Compound	Symmetry	System	Theory	Remark	Maximum zone-center phonon frequency (no LO-TO splitting) [cm-1]	experiment
Co3Cu	Pmmm	-	EAM (force field)	without LO-TO splitting	309	-
ScInN2	P-3m1	-1.2% uniaxial strain along [0001]	PBE	without LO-TO splitting	610	-
niobium molybdenum boride (NbMoB4)	Pmmm	-	MACE-MPA-0 (machine-learned potential)	without LO-TO splitting	758	-
manganese zinc telluride (MnZnTe2)	P-3m1	-	MACE-MPA-0 (machine-learned potential)	without LO-TO splitting	143	-
GeSe	-	2D sheet	LDA	without LO-TO splitting	237	-
cadmium zirconium oxide (CdZrO3)	Pm-3m	keeping the CaZrO3 lattice	PBEsol	without LO-TO splitting	609	-
2H-SiC	-	biaxially strained by -0.75% in the (0001) plane	r²SCAN	without LO-TO splitting	853	unstrained SiC (3-layer polytype, F-43m): highest zone-centre phonon 795 cm⁻¹ (Raman)
yttrium chromium oxide (YCrO3)	R3c	-	SevenNet-0 (machine-learned potential)	without LO-TO splitting	655	-
AlB4Sb5	R3m	-	PET-MAD-S 1.6 (machine-learned potential)	without LO-TO splitting	591	-
BAlAsBi	P3m1	keeping the BAlAsSb lattice	PBEsol	without LO-TO splitting	488	-
Ni3Si	Pm-3m	+2% biaxial strain in the (001) plane, other dimensions held	PET-OMat-S (machine-learned potential)	without LO-TO splitting	298	-
SnCdSSe	-	2D sheet	PET-OMat-S (machine-learned potential)	without LO-TO splitting	265	-
SiGe	P3m1	biaxially strained by +1.6% in the (0001) plane	GFN1-xTB (tight binding)	without LO-TO splitting	408	Si0.5Ge0.5 (diamond-type random alloy, Fd-3m): highest zone-centre phonon 490 cm⁻¹ (film, 300 K, Raman scattering)
MoRu	P-6m2	-	rev-vdW-DF2	without LO-TO splitting	165	-
indium gallium aluminum arsenide (InGa2AlAs4)	P-4m2	-	PET-OMAD-S+D3(BJ) (machine-learned potential)	without LO-TO splitting	372	-
tantalum niobium phosphide (TaNbP2)	Imm2	biaxially strained by +0.5% in the (010) plane	LDA	without LO-TO splitting	401	-